Computed values

Co3Sn2 (R-3m), +1.5% biaxial strain in the (0001) plane; DFT (PBEsol); cell volume per atom 15.0 Å^3/atom
CuH3K (I4/mcm, #140); DFT (PBE) (remark: doubtful); lowest ω_opt(Γ) (< 0 if imaginary) -348.3 cm⁻¹
fluorite-type strontium fluoride; WC; cell volume per atom 15.8 Å^3/atom [experiment: volume 15.54 Å³/atom (diffraction)]
AsSbSe2Te (R3m, #160); PBE+D3(BJ); K0 44 GPa
Nb3VO8 (P2/m), -3% biaxial strain in the (001) plane; DFT (PBE); magnetic moment per atom 0.20 μB per atom
Ni3Ru2Si8Ta2 (R3m, #160); MACE-MPA-0 (machine-learned potential); elastic tensor component C44 37.60 GPa
CoCu2Al (Immm), -0.75% biaxial strain in the (001) plane; DFT (PBEsol); average DOS within approximately ±0.2 eV of the Fermi level 0.670 states/eV per atom; mean carrier speed at the Fermi energy 3.426 10⁵ m/s; total energy per atom referenced to zero strain 1.656 meV per atom; ⟨σ∥⟩ (tension positive) -2.954 GPa
Br5CsIPdRb (Imm2, #44), shear strain of +3% between the [010] and [100] directions; r2SCAN meta-GGA; average nearest-neighbor distance 2.801 Å; smallest first-neighbour distance of bromine 2.496 Å; maximum distance from Br to its first-shell neighbors 2.530 Å
GaB2As2Sb (P3m1); DFT (PBE); polycrystalline shear modulus in the Voigt-Reuss-Hill approximation 64.03 GPa; Young's modulus E in the Hill approximation 154.5 GPa; elastic tensor component C11 171.2 GPa; elastic tensor component C12 46.81 GPa; elastic tensor component C13 35.62 GPa; elastic tensor component C33 214.1 GPa
anatase-type stannic oxide (I4_1/amd, #141), -4.5% (100) biaxial strain, out-of-plane dimension fixed; HSE06@PBE; calculated Eg^dir 4.718 eV [experiment: unstrained SnO2 (P42/mnm): band gap 3.6 eV (bulk)]
Co3P4Rh3Sc (Pm, #6), -3.6% uniaxial deformation along [010], cell otherwise fixed; DFT (PBEsol); average DOS within approximately ±0.4 eV of the Fermi level 0.573 states/eV per atom; uniaxial stress σ (positive in tension) -13.53 GPa
BrI2In3 (P-6m2, #187); MS2; ΔEf -0.46 eV atom⁻¹
CdCl6Cs2Hg (Fm-3m, #225); PBE+SOC; ΔEf -1.57 eV atom⁻¹
LiNaNb2O6 (R3, #146), under 3 GPa pressure; RPBE; calculated band gap 3.18 eV
Chevrel-phase AgMo6S8, -0.75% [1-100] uniaxial strain; DFT (PBE); calculated band gap 0.00 eV [experiment: unstrained AgMo6S8 (Chevrel, R-3): band gap 0 eV (a metal, no gap)]
N8Si3Sn3 (Pm, #6), +2.4% equibiaxial strain in (010); r2SCAN meta-GGA; unit-cell parameter a 8.398 Å; unit cell dimension b 3.113 Å; lattice constant c 8.417 Å; crystal density 4.762 g/cm³; average nearest-neighbor distance 1.831 Å; smallest first-neighbour distance of nitrogen 1.733 Å
t-hafnium dioxide, -1.5% (001) biaxial strain, out-of-plane dimension fixed; DFT (PBEsol); conduction-band effective mass 0.81 m0
Al2PAs (P-4m2); GFN1-xTB (tight binding); K0 69 GPa
HfO4Sn (Cmmm, #65); DFT (PBE); ΔEf -2.59 eV atom⁻¹
GeO4Si (C222_1, #20); LAK; calculated band gap 4.73 eV
TiPdNi2Ge4 (Pm); DFT (PBEsol); crystal density 7.868 g/cm³; average nearest-neighbor distance 2.430 Å; unit-cell parameter a 5.574 Å; unit cell dimension b 3.564 Å; lattice constant c 5.972 Å; β (conventional cell) 90.14 degrees
GePdPt7Si7 (Pm, #6); SevenNet-0 (machine-learned potential); cell volume per atom 15.6 Å^3/atom
InB2N3 (P3m1), -3.6% uniaxial strain along [0001]; DFT (PBEsol); calculated band gap 0.47 eV
zinc blende cadmium(II) sulfide, +2% [111] uniaxial strain; DFT (PBE); unit-cell parameter a 5.933 Å; crystal density 4.597 g/cm³; average nearest-neighbor distance 2.566 Å; smallest first-neighbour distance of sulfur 2.566 Å; maximum distance from S to its first-shell neighbors 2.578 Å; strain averaged over the two transverse directions -0.574 % [experiment: unstrained CdS (cubic, F-43m): density 4.82 g/cm³; unstrained CdS (β (cubic), F-43m): a = 5.818 Å]